Computed values

ZrSn$_{2}$S$_{3}$Se$_{3}$ (space group #8)
functional: MACE-MPA-0+D3(BJ) (machine-learned potential)
bulk modulus: 34 GPa

ZnRhTe (space group #216), using the MnRhTe cell parameters
functional: SevenNet-l3i5 (machine-learned potential)
bulk modulus: 104 GPa

C16 Al$_{2}$Cu
functional: r2SCAN
bulk modulus: 114 GPa
lab value: bulk modulus = 113.4 GPa (4.2 K, ultrasonic pulse-echo)

Ga$_{4}$P$_{3}$Bi (space group #121)
functional: r2SCAN
bulk modulus: 72 GPa

ordered CdSe$_{0.5}$Te$_{0.5}$ (space group #160), using the Hg$_{2}$SeTe cell parameters
functional: PBEsol
bulk modulus: 42 GPa

MnPb3S2Te2 (space group R-3m)
functional: PET-OMat-S (machine-learned potential)
bulk modulus: 47 GPa

Ti$_{2}$Ag$_{3}$ (space group #63)
functional: PET-OMat-S (machine-learned potential)
bulk modulus: 106 GPa

Cu7Pb (space group Fm-3m)
functional: PBEsol
bulk modulus: 136 GPa

RuCo$_{4}$Ni$_{3}$ (space group #25)
functional: SevenNet-0 (machine-learned potential)
bulk modulus: 236 GPa

V$_{2}$Cu$_{3}$Ni$_{3}$ (space group #47)
functional: PET-OMat-S (machine-learned potential)
bulk modulus: 159 GPa

CaSn$_{2}$S$_{3}$ (space group #139)
functional: PBEsol
bulk modulus: 60 GPa

LaCuAl (space group #187)
functional: SevenNet-0 (machine-learned potential)
bulk modulus: 54 GPa

Ti4C2TeSe (space group P-6m2), on the lattice of Zr4C2TeSe
functional: PBEsol
bulk modulus: 53 GPa

CuAl2SbSe2 (space group I-4m2)
functional: PET-MAD-S 1.6 (machine-learned potential)
bulk modulus: 60 GPa

Ga$_{2}$RuIr (space group #225)
functional: HSE06
bulk modulus: 244 GPa

L12 AgCu$_{3}$ (space group #221)
functional: PBEsol
bulk modulus: 152 GPa

La$_{2}$CuN$_{3}$ (space group #71)
functional: PBEsol
bulk modulus: 145 GPa

Fe5Ir (space group P4/mmm)
functional: MACE-MPA-0 (machine-learned potential)
bulk modulus: 202 GPa

Rb$_{2}$PbHfSe$_{4}$ (space group #10)
functional: PET-OMat-S (machine-learned potential)
bulk modulus: 33 GPa

TiCu$_{5}$As (space group #123)
functional: PET-OMat-S (machine-learned potential)
bulk modulus: 112 GPa

BaScIrO$_{6}$ (space group #149)
functional: MACE-MPA-0 (machine-learned potential)
bulk modulus: 72 GPa

AuCu$_{4}$Ni$_{2}$ (space group #2)
functional: EAM (force field)
bulk modulus: 103 GPa

As$_{2}$SeTe$_{2}$ (space group #166)
functional: r2SCAN+rVV10
bulk modulus: 36 GPa

P$_{2}$S$_{2}$Se (space group #166)
functional: rev-vdW-DF2
bulk modulus: 44 GPa